U3SiN [Pm-3m] | r2SCAN | volume: 19.8 Å³ per atom
CuNiF5 [P-1] | r2SCAN+U | volume: 10.9 Å³ per atom
La5Al8 [R3m] | r2SCAN | volume: 24.5 Å³ per atom
GdRu4Si3B [P4/nmm] | PBE | volume: 14.0 Å³ per atom
Sr3Mn2P2F4 [I4/mmm] | r2SCAN | volume: 17.7 Å³ per atom
K2SO4 [P6_3mc] | HSE06 | volume: 17.6 Å³ per atom; vs experiment: K2SO4 (Pnma): volume 15.17 Å³/atom (50 K, diffraction)
V2GaN [P6_3/mmc], NM calculation | r2SCAN | volume: 11.5 Å³ per atom
1T-LiTiS2 [P-3m1] | HSE06 | volume: 16.5 Å³ per atom; vs experiment: volume 16.03 Å³/atom (diffraction)
RbNiCrF6 [P42/mmc] | r2SCAN | volume: 13.7 Å³ per atom
Li3Cr5MoF18 [P321] | r2SCAN+U | volume: 11.6 Å³ per atom
NaLi3Pt2Bi2 [R3m] | r2SCAN | volume: 18.1 Å³ per atom
Mg3ScN3 [P6_3/mmc] | r2SCAN | volume: 12.1 Å³ per atom